DFT results

* HfMnFe4 (F-43m): r²SCAN incompressibility 136 GPa
* Cu3ScO6 (Cmmm): r²SCAN+U incompressibility 191 GPa
* Sr2Ca2As2O (I4/mmm): r²SCAN+rVV10 incompressibility 59 GPa
* ZnPtTeO6 (P-31c): r²SCAN+rVV10 incompressibility 157 GPa
* ScNi4Ag (F-43m): r²SCAN incompressibility 166 GPa
* AgMg2InSe4 (Cm): r²SCAN+rVV10 incompressibility 47 GPa
* CeCrB4 (Pbam): r²SCAN incompressibility 198 GPa
* Y4BiTe3 (I4/mmm): r²SCAN+rVV10 incompressibility 67 GPa
* AgSbS (Pnma): r²SCAN+rVV10 incompressibility 50 GPa
* NaMgF3 (Pnma): r²SCAN incompressibility 78 GPa; vs measured: bulk modulus = 81 GPa (orthorhombic perovskite, powder, XRD equation of state)
* orthorhombic MnAl6: r²SCAN incompressibility 91 GPa
* MgGaAlS4 (I-4): r²SCAN+rVV10 incompressibility 46 GPa
* Ce2Ni5Ga5 (Pmmm): r²SCAN incompressibility 118 GPa
* CsTe2S4 (P1): r²SCAN incompressibility 9 GPa
* RbCaF3 (Pm-3m): r²SCAN incompressibility 55 GPa; vs measured: bulk modulus = 50.33 GPa (perovskite, 298 K, adiabatic, ultrasonic pulse)
* CaMg (Pm-3m): r²SCAN incompressibility 27 GPa
* ZnGaAlS4 (I-4): r²SCAN incompressibility 51 GPa
* ZrMn6Ga2Sn4 (P6/mmm): r²SCAN incompressibility 80 GPa
* MgGa2SiN4 (Pmn2_1): r²SCAN incompressibility 193 GPa
* Ga2SnTe (I-42d): r²SCAN+rVV10 incompressibility 47 GPa
* ScCo2Sn (Fm-3m): r²SCAN incompressibility 127 GPa
* ScCdIn2 (P4/mmm): r²SCAN+rVV10 incompressibility 74 GPa
* chalcopyrite AgInSe2 (I-42d): r²SCAN+rVV10 incompressibility 54 GPa; vs measured: bulk modulus = 42 GPa (chalcopyrite)
* La2SnTe (C2/c): r²SCAN+rVV10 incompressibility 52 GPa